Formula & Symmetry & Functional & Result & observed \\
\hline
VBi$_2$NaO$_6$ & P2$_1$ & DFT (r2SCAN) & ΔE$_f$ -1.93 eV per atom & - \\
Al$_3$NiY$_3$Si$_2$ & P-62m & DFT-PBE & volumetric mass density 4.51 g/cc; signed distance to the hull of all other phases (positive above) -17 meV/atom; cohesive energy E$_c$ 4.82 eV per atom; total DOS at the Fermi energy 0.44 per eV per atom & - \\
Li2RuRh3Ga2 & Pn-3m & DFT (r2SCAN) & ΔE$_f$ -0.38 eV per atom & - \\
Ga$_4$Pt$_9$Mn$_6$ & C2/m & DFT (r2SCAN) & largest atomic magnetic moment 4.07 Bohr magnetons; μ_0M_s 0.00 T; spin polarization ratio at the Fermi energy (absolute value) 0.0 %; E(lowest non-FM order) − E(FM) -75 meV per magnetic atom & - \\
Mn2Sc7S10 & C2/m & r2SCAN+rVV10 & largest atomic magnetic moment 4.17 Bohr magnetons; μ_0M_s 0.00 T; spin polarization ratio at the Fermi energy (absolute value) 0.0 %; E(lowest non-FM order) − E(FM) -7 meV per magnetic atom & - \\
Au$_7$Li & Im-3m & DFT (r2SCAN) & volumetric mass density 16.66 g/cc; signed distance to the hull of all other phases (positive above) 49 meV/atom; total DOS at the Fermi energy 0.32 per eV per atom & - \\
ordered Bi$_2$Te$_{1.5}$Se$_{1.5}$ & R3m & r2SCAN+D4 & volumetric mass density 7.49 g/cc; signed distance to the hull of all other phases (positive above) 1 meV/atom & - \\
BiSrF$_5$ & P6$_3$/mmc & DFT-PBE & ΔE$_f$ -2.99 eV per atom & - \\
AlO(OH) & Cmc21 & r2SCAN+rVV10 & net spin moment 0.00 μ_B/atom & - \\
Cs2SiF6 & Fm-3m & DFT-PBE & ΔE$_f$ -3.16 eV per atom & formation enthalpy -2801 kJ/mol (298 K) \\
AlAg$_2$BS$_4$ & Pc & DFT (r2SCAN) & volumetric mass density 4.23 g/cc; cohesive energy E$_c$ 4.03 eV per atom & - \\
Fr2PaOF5 & I4mm & r2SCAN+rVV10 & ΔE$_f$ -3.54 eV per atom & - \\
Lu$_2$PbSrO$_6$ & R3 & DFT (r2SCAN) & ΔE$_f$ -2.85 eV per atom & - \\
Pd3Mo2Cl12 & P2/m & r2SCAN+U+rVV10 & largest atomic magnetic moment 2.07 Bohr magnetons; μ_0M_s 0.12 T & - \\
AuCsSe$_3$ & C2/c & DFT-PBE & V/N 34.9 Å^3/atom & volume 31.67 Å³/atom (diffraction) \\
RhMgF$_6$ & R-3 & hybrid DFT (HSE06) & calculated smallest valence-to-conduction band separation at the same k-point 2.32 eV & - \\
CuAgS$_4$ & P2/m & r2SCANh & volumetric mass density 4.57 g/cc & - \\
MgBa$_3$Si$_2$O$_8$ & P-3m1 & DFT (r2SCAN) & volumetric mass density 5.18 g/cc; signed distance to the hull of all other phases (positive above) 5 meV/atom; cohesive energy E$_c$ 6.07 eV per atom & - \\
K2BaS2 & P-3m1 & DFT (r2SCAN) & ΔE$_f$ -1.68 eV per atom & - \\
Y$_2$LiB$_6$ & Pmma & DFT (r2SCAN) & net spin moment 0.00 μ_B/atom & - \\
GaCu$_2$CsSe$_3$ & Ama2 & hybrid DFT (HSE06) & calculated energy gap 0.68 eV & - \\
Ba$_4$NaB$_3$N$_6$ & Im-3m & DFT (r2SCAN) & net spin moment 0.00 μ_B/atom & - \\
Ta$_2$BiCsO$_7$ & Pmm2 & DFT (r2SCAN) & net spin moment 0.00 μ_B/atom & - \\
V$_3$O$_2$ & P4/nmm & DFT (r2SCAN) & spin polarization ratio at the Fermi energy (absolute value) 0.0 % & - \\